Calculated properties

We ran HSE06 hybrid DFT on ordered Hf0.25Zr0.75O2 (I-42m) and found that its volume is 11.1 Å³ per atom.
We ran r²SCAN+rVV10 on Eu2Y (I4/mmm) and found that its volume is 37.5 Å³ per atom.
We ran r2SCAN meta-GGA on Sn2PdLa (Cmcm) and found that its volume is 25.4 Å³ per atom.
We ran r²SCAN+rVV10 on Al3Cu2Sr (Cmcm) and found that its volume is 18.1 Å³ per atom.
We ran HSE06+D3 on InGeSe3 (R-3) and found that its volume is 24.1 Å³ per atom.
We ran r2SCAN meta-GGA on WBiO4 (Cmcm) and found that its volume is 13.6 Å³ per atom.
We ran r2SCAN meta-GGA on ScRbS2 (P63/mmc) and found that its volume is 24.3 Å³ per atom. Measurements on ScRbS2 (R-3m) find a volume of 23.98 Å³/atom (293 K, diffraction).
When Cs2NaSbCl6 double perovskite (Fm-3m) is calculated with r²SCAN+rVV10, the volume is 30.3 Å³ per atom.
We ran HSE06+D3 on Cd2HgS3 (Cc) and found that its volume is 24.6 Å³ per atom.
When In3CuCa2 (Cm) is calculated with r2SCAN meta-GGA, the volume is 24.7 Å³ per atom.
When LaPdIn5 (P4/mmm) is calculated with r2SCAN meta-GGA, the volume is 24.7 Å³ per atom.
We ran r2SCAN meta-GGA on BaAu2Zn3 (C2/m) and found that its volume is 21.8 Å³ per atom.